With DFT (r2SCAN), we obtain for Pd3In (space group Pm-3m) (+0.8% uniaxial strain along [111]) a V/N of 16.1 Å3/atom.

With DFT (r2SCAN), we obtain for MgMn4Se2Te3 (space group I-4m2) (spins alternating (100) planes) a V/N of 29.2 Å3/atom.

With DFT (r2SCAN), we obtain for RePt5 (space group P-62m, #189) a V/N of 15.2 Å3/atom.

Calculations on Ga6PAs5 (space group C2, #5) (uniaxial [100] strain of +3%) with DFT (PBEsol) yield a V/N of 22.5 Å3/atom.

With DFT (r2SCAN), we obtain for ZnPbTi4N2 (space group P-6m2, #187) a V/N of 14.0 Å3/atom.

With PET-OMat-S (machine-learned potential), we obtain for BaCaMn4As4 (space group Pm, #6) a V/N of 20.3 Å3/atom.

With DFT (r2SCAN), we obtain for infinite-layer SrCuO2 (space group P4/mmm, #123) (at a pressure of 8 GPa) a V/N of 12.4 Å3/atom.

With DFT (PBEsol), we obtain for W2Ir3Co3 (space group P-6m2, #187) (biaxially strained by -1.5% in the (11-20) plane) a V/N of 12.7 Å3/atom.

When LiLa2RuO6 (P21/c) is measured, the volume is 12.20 Å³/atom (diffraction). Calculations on LiLa2RuO6 (space group C2/m, #12) with DFT (PBEsol) yield a V/N of 11.8 Å3/atom.

Experimentally, unstrained CO2 (Pa-3) has a volume of 14.82 Å³/atom (150 K, diffraction). Calculations on dry ice (CO2) (uniaxial [110] strain of +3%) with PET-OMat-S+D3(BJ) (machine-learned potential) yield a V/N of 15.5 Å3/atom.

With DFT (PBEsol), we obtain for Ba6AlBiSb (space group P-6, #174) a V/N of 41.2 Å3/atom.

Calculations on Bi2Sb4SeTe8 (space group Cm, #8) (biaxially strained by +2.4% in the (001) plane) with HSE06+D3 yield a V/N of 33.1 Å3/atom.

Measurements on unstrained CdSe (P63mc) find a volume of 28.05 Å³/atom (diffraction). Calculations on zinc-blende CdSe (space group F-43m, #216) (biaxially strained by +2.4% in the (110) plane) with DFT (r2SCAN) yield a V/N of 29.6 Å3/atom.

Calculations on Ca2FePtO6 (space group R-3, #148) with DFT (PBEsol) yield a V/N of 11.0 Å3/atom.

Calculations on NaBiS2 (space group R3m, #160) (ordered R3m structure with 40% unlike-atom pairs) with DFT (r2SCAN) yield a V/N of 24.4 Å3/atom.

Calculations on AgCu3Zn4 (space group P4/mmm, #123) (uniaxial [001] strain of +1.5%) with PET-OMat-S (machine-learned potential) yield a V/N of 13.8 Å3/atom.